Within GW (G0W0@PBE), ordered In0.5Ga0.25Al0.25P (space group P-4m2) (ε_biax = +0.5% in the (001) plane) is found to have a computed bandgap energy of 1.94 eV. When unstrained In0.5Ga0.25Al0.25P (alloy, F-43m) is measured, the band gap is 2.25 eV (disordered alloy, at direct-indirect crossover composition). Ca3SiO (space group Imma) was studied in B3LYP, where its computed bandgap energy equals 0.99 eV. As measured, it has a band gap of 0.87 eV (powder, diffuse reflectance). Fe3CdSn (space group R3m) (+0.75% biaxial strain in the (0001) plane) was studied in GGA-PBE, where its computed bandgap energy equals 0.00 eV. Within GW (G0W0@PBE), SnSi2Ge3 (space group Cc) is found to have a computed bandgap energy of 0.76 eV. Ba2CdO3 (space group C2/c) (in the Ba2ZnO3 lattice) was studied in PBE0@PBE, where its computed bandgap energy equals 4.55 eV. Within HSE06@PBE, CsHSO4 (space group P21/c) (-2.4% uniaxial strain along [100], other dimensions held) is found to have a computed bandgap energy of 7.64 eV. Within SCAN, Fe2CoPd (space group P4/mmm) is found to have a computed bandgap energy of 0.00 eV. ScLuAl2O6 (space group P2_1/c) was studied in AM05, where its computed bandgap energy equals 2.99 eV.